Computed values

With PBEsol+DMFT at 600 K with a fixed double counting, paramagnetic, we obtain for Pt2Co6H [#164] (double counting: fixed, kelvin: 600) a paramagnetic DMFT band gap of 0.0 eV, a correlation-induced mass enhancement calculated with DMFT of 2.3, a DMFT Sommerfeld coefficient C_el/T per formula unit of 155.6 mJ/(mol K²), a largest long-lived local moment along one axis in paramagnetic DMFT of 0.9 Bohr magnetons and a largest equal-time local moment ⟨m_z²⟩^(1/2) from dynamical mean-field theory (DMFT) of 1.67 Bohr magnetons.
Calculations on Y3NiPd2Al3 [P-62m] with r2SCAN yield a heat of formation of -0.82 eV atom⁻¹.
With r²SCAN+U, we obtain for CoNaF4 [#14] a calculated density of 3.50 g/cm3 and an energy relative to competing phases of -28 meV atom⁻¹.
Calculations on ScLiSi2O6 clinopyroxene [#14] with DD-r²SCANH yield a difference between the lowest direct and fundamental band gaps (E_dir − E_g) in DD-r2SCANH of 0.15 eV.
Calculations on Ga2Mn2S5 [#164] with HSE06 yield a computed band gap of 1.53 eV. As measured, it has a band gap of 1.58 eV (powder, diffuse reflectance).
Calculations on YTaO3(TeO3) [P21] with PBE yield a volume of 13.6 Å3/atom.
Calculations on Ho2LuScO6 [C2/m] with the learned potential PET-OMat, at its own relaxed structure and not DFT's yield an equilibrium volume predicted by a machine-learned interatomic potential of 12.51 Å3/atom, a MLIP formation energy (MLIP-relaxed structures) of -3.529 eV atom⁻¹ and a MLIP energy above competing phases (MLIP-relaxed structures) of 96 meV atom⁻¹.
Calculations on LiAlSbI7 [P21] with r²SCAN+rVV10 yield a heat of formation of -0.70 eV atom⁻¹.
Calculations on Sr2TiMoO6 [I4/m] with r²SCAN+U yield a largest atom-resolved magnetic moment of 1.02 Bohr magnetons, a saturation magnetic polarisation J_s of 0.00 T and an energy gain of the FM state over the most stable alternative spin configuration of -51 meV per magnetic atom.
Calculations on Si2O3Br2 [#80] with r2SCAN yield a calculated density of 2.85 g/cm3, an energy relative to competing phases of 42 meV atom⁻¹ and a crystal binding energy relative to isolated atoms of 5.16 eV atom⁻¹.
With r2SCAN, we obtain for Ga2NiLa5 [#69] a magnetic moment of 0.13 μB per atom.
Calculations on behierite (TaBO4) with r2SCAN yield a heat of formation of -2.93 eV atom⁻¹.
Calculations on RbTlPbO2 [C2/m] with r²SCAN+rVV10 yield a magnetic moment of 0.00 μB per atom.
With r²SCANh, we obtain for LiCu2PS4 [Pmn21] a magnetic moment of 0.00 μB per atom.
With r²SCAN+rVV10, we obtain for WNa2K2O5 [#12] a shear modulus of 20 GPa and a modulus of elasticity in tension of 54 GPa.
With r2SCAN, we obtain for FeNi3Li4O8 [#12] a volume of 8.5 Å3/atom.
Calculations on BiLi4Se2I3 [#156] with r²SCAN+D4 yield a heat of formation of -1.14 eV atom⁻¹.
With r²SCAN+D4, we obtain for LuCl3 [#62] a calculated density of 4.91 g/cm3. In experiments on LuCl3 (monoclinic, C2/m), the density is 3.98 g/cm³ (298 K, X-ray density).
Calculations on Sn2RuZr5 [#140] with r2SCAN yield a calculated density of 7.52 g/cm3, an energy relative to competing phases of 70 meV atom⁻¹, a crystal binding energy relative to isolated atoms of 5.69 eV atom⁻¹ and a DOS at the Fermi level of 0.82 per eV per atom.
Calculations on MnRbAs [#129] with r2SCAN yield a largest atom-resolved magnetic moment of 4.12 Bohr magnetons and a saturation magnetic polarisation J_s of 0.00 T. Experiment gives it an ordered moment of 4.05 μB (powder, for Mn, 10.6 K, neutron diffraction).
With r²SCAN+rVV10, we obtain for PbSbO2I [Cmcm] a shear modulus of 26 GPa and a modulus of elasticity in tension of 68 GPa.
With r²SCAN+U, we obtain for Fe4KCsO7 [#216] a volume of 15.4 Å3/atom.
With r2SCAN, we obtain for MnTi5Sb2 [#140] a calculated density of 6.31 g/cm3, an energy relative to competing phases of 1 meV atom⁻¹, a crystal binding energy relative to isolated atoms of 4.41 eV atom⁻¹ and a DOS at the Fermi level of 0.93 per eV per atom.
Calculations on CrSi2 [#70] with PBE yield a shear modulus of 135 GPa and a modulus of elasticity in tension of 330 GPa. Measurements on CrSi2 (P6222) find a shear modulus of 147 GPa and a Young's modulus of 347 GPa.